{"compound": "Ba3SiO", "space_group": "Pm-3m, cubic", "measured": "Ba3SiO (orthorhombic inverse perovskite, Pnma): band gap = 0.62 eV (ceramic, 300 K, diffuse reflectance)", "method": "rMS-RPBEl", "calculated energy band gap [eV]": 0.00}
{"compound": "MnFe2Al", "space_group": "P4/mmm, tetragonal", "method": "DFT-PBEsol", "minimum optical phonon frequency ω_min at the Γ point (imaginary modes negative) [1/cm]": 232.1}
{"compound": "ZnGaSbS", "space_group": "R3m, rhombohedral", "method": "DFT-r2SCAN", "formation energy per atom [eV atom⁻¹]": -0.48}
{"compound": "Fe2Ir2Co2GaSi", "space_group": "P-4m2, tetragonal", "method": "DFT-PBEsol", "minimum optical phonon frequency ω_min at the Γ point (imaginary modes negative) [1/cm]": 91.47}
{"compound": "strontium aluminum niobate", "space_group": "P4/mmm, tetragonal", "system": "ε_[001] = -2%, uniaxial", "method": "SevenNet-l3i5+D3(BJ) (machine-learned potential)", "ΔE vs. the undeformed cell [meV atom⁻¹]": 2.747, "uniaxial stress (tension positive) [GPa]": -3.479}
{"compound": "Ba4AgAuO6", "space_group": "Cmcm, orthorhombic", "system": "at 20 GPa", "method": "DFT-HSE06", "calculated Eg (direct) [eV]": 2.848}
{"compound": "CaPAsO6", "space_group": "P312, trigonal", "method": "DFT-HSE06", "formation energy per atom [eV atom⁻¹]": -2.17}
{"compound": "In2Au4SbBi", "space_group": "F222, orthorhombic", "method": "DFT-PBEsol", "atomic volume [A^3/atom]": 23.1}
{"compound": "NbRu3O8", "space_group": "C2/m, monoclinic", "system": "+2% isotropic strain within the (001) plane", "method": "DFT-PBEsol", "electronic DOS in a window of about ±0.4 eV centered on the Fermi energy [states/eV per atom]": 0.700, "ΔE vs. the undeformed cell [meV atom⁻¹]": 5.561, "average of the two in-plane principal stresses (tension taken as positive) [GPa]": 4.527}
{"compound": "Cr5Al", "space_group": "C2/m, monoclinic", "method": "PET-OMat-S (machine-learned potential)", "remark": "without LO-TO splitting", "highest Γ-point phonon frequency [1/cm]": 396}
{"compound": "aluminum titanate", "space_group": "Pnnm, orthorhombic", "method": "rigid-ion Morse (force field)", "atomic volume [A^3/atom]": 11.8}
{"compound": "Fe4Pt6CoNi", "space_group": "P4/mmm, tetragonal", "system": "at 6 GPa", "method": "SevenNet-l3i5 (machine-learned potential)", "atomic volume [A^3/atom]": 13.3}
{"compound": "GaAl2As3", "space_group": "P3m1, trigonal", "method": "GFN1-xTB (tight binding)", "atomic volume [A^3/atom]": 22.4}
{"compound": "Mn3Rh", "space_group": "P-4m2", "system": "+1.8% shear strain between [001] and [110]", "method": "DFT-PBEsol", "net magnetization [Bohr magnetons per atom]": 0.00}
{"compound": "AgAu2CuIn2", "space_group": "P3m1", "method": "DFT-r2SCAN", "formation energy per atom [eV atom⁻¹]": -0.02}
{"compound": "Cs3RbSe2", "space_group": "P-4m2", "method": "DFT (LDA)", "atomic volume [A^3/atom]": 44.0}